Simulation summary

With LDA, we obtain for a (11$\bar{2}$0) slab of NiAs-type nickel bismuthide (film 10.3 angstroms in thickness) a vacuum work function of 4.5 eV. With HSE06@PBE, we obtain for a (10$\bar{1}$0) slab of hexagonal gallium phosphide (film 6.6 angstroms in thickness) a computed energy band gap of 2.2 eV. Measurements on GaP (P63mc) find a band gap of 2.19 eV (nanostructure, film, 10 K, photoluminescence excitation). Calculations on Ni-site Fe (FeNi) in tetragonal nickel monoaluminide (NiAl) in P4/mmm (6.25% Fe-doped, under -1% (001) epitaxial strain) with optB88-vdW yield a density of states N(E) averaged over approximately E$_{F}$ ± 0.4 eV of 0.459 states/eV per atom. Calculations on a (001) slab of cubic rubidium borohydride in F$\bar{4}$3m (film 13.9 angstroms in thickness) with PET-OMAD-S+D3(BJ) (machine-learned potential) yield a specific surface energy of 0.2 J m⁻². Calculations on MgZn3O4 in Amm2 with PET-OMat-S+D3(BJ) (machine-learned potential) yield a mean atomic volume of 13 A^3/atom. Calculations on a neutral In vacancy (VIn) in trigonal In$_{2}$AlP$_{3}$ in P$\bar{3}$m1 (24-atom supercell) with revTPSS yield a density of states N(E) averaged over approximately E$_{F}$ ± 0.4 eV of 0.531 states/eV per atom. Calculations on rhombohedral Y$_{2}$HfB$_{6}$ in R$\bar{3}$m with PBEsol yield a v$_{L}$ (polycrystal) of 8.044 km s⁻¹, an isotropic aggregate V$_{S}$ of 5.217 km s⁻¹ and a Debye temperature from elastic constants of 764.4 K. With PBEsol, we obtain for a neutral O vacancy (VO) (site 2 of 2) in orthorhombic STO (SrTiO$_{3}$) in Amm2 (30-atom supercell) (remark: doubtful: the moment doesn't fit the electron count, so bands are partly filled on this k-mesh) a total spin moment m$_{s}$ of the cell of 1.084 μB and a highest spin moment of any atom of 0.128 μB. With LDA, we obtain for rhombohedral sodium ferrite (NaFeO$_{2}$) in R$\bar{3}$m a magnetization M of 0.2 Bohr magnetons per atom. With rigid-ion Morse (force field), we obtain for tetragonal Ba$_{3}$SrSn$_{4}$O$_{12}$ in P$\bar{4}$2m (remark: doubtful) a bulk elastic modulus of 154 GPa. With PET-MAD-S 1.6 (machine-learned potential), we obtain for a neutral Si vacancy (VSi) (next to 1 Ge, 4 Si and 5 W) in tetragonal W$_{3}$MoGeSi$_{7}$ in I4mm (24-atom cell, chemical potentials of the pure elements) an energy of formation of 1.8 eV. With LDA, we obtain for trigonal ZrMoSe$_{2}$Te$_{2}$ in P3m1 a density of states N(E) averaged over approximately E$_{F}$ ± 0.4 eV of 0.448 states/eV per atom. With PBE+D3(BJ), we obtain for monoclinic NbW$_{2}$S$_{6}$ in Cm a mean atomic volume of 18 A^3/atom. With PBEsol, we obtain for MgO in Fm-3m an ε(0) of 10. As measured, it has a static permittivity of 9.6 (298 K). With r2SCAN, we obtain for a (100) slab of orthorhombic IrPtGeSi in Pmn2$_{1}$ (film 10.8 angstroms in thickness) a density of states N(E) averaged over approximately E$_{F}$ ± 0.2 eV of 0.344 states/eV per atom. With PBE+U, we obtain for a (0001) slab of rhombohedral iron(III) oxide (Fe$_{2}$O$_{3}$) in R$\bar{3}$c (film 8.9 angstroms in thickness) a magnetization M of 2.0 Bohr magnetons per atom.